Calculations on CsCl-type lithium auride (Pm-3m) with PBEsol+SOC yield a theoretical electronic band gap of 0.00 eV. Calculations on FeNiCdZn (Pmm2) (+2.4% biaxial strain in the (001) plane) with PBE yield a volume per atom of 14.7 Å³/atom. With PBE, we obtain for InCu7O4 (C2/m) an effective mass of electrons of 0.22 m_e. Calculations on rhombohedral HgCdSTe (R3m) with LDA yield a ΔEf of -0.29 eV atom⁻¹. With HSE06@PBE, we obtain for trigonal K3NaSe2O6 (P-3) a theoretical Eg (direct) of 6.074 eV. With PBEsol, we obtain for cubic strontium indium vanadium oxide (Sr2InVO6) (Fm-3m) a volume per atom of 12.6 Å³/atom. Calculations on tetragonal strontium tin niobium oxide (Sr2SnNbO6) (P4/mmm) with PBE yield a volume per atom of 14.0 Å³/atom. When unstrained ScNbO4 (monoclinic wolframite-type, P2/c) is measured, the band gap is 4.8 eV (powder, UV-vis diffuse reflectance). Calculations on orthorhombic scandium niobate (Cmmm) (+2.25% shear strain between [001] and [100]) with HSE06 yield a theoretical Eg (direct) of 3.570 eV. Calculations on tetragonal cesium lithium tin nitride (CsLiSnN2) (P-4m2) (-0.5% biaxial strain in the (001) plane) with PBE0@PBE yield a theoretical electronic band gap of 2.29 eV. Calculations on cubic intermetallic ZrRh (Pm-3m) with SCAN yield a density of electronic states g(E) within roughly 0.2 eV on either side of the Fermi level of 0.847 states/eV per atom and a Fermi-surface average of vF of 5.838 10⁵ m/s. Calculations on antifluorite lithium sulfide (Fm-3m) with PBE yield a theoretical electronic band gap of 3.39 eV. With PBE, we obtain for orthorhombic barium lead zirconium oxide (BaPbZr2O6) (Pmm2) (+1% uniaxial strain along [001]) a harmonic average of the effective mass of holes over crystal directions of 0.733 m_e.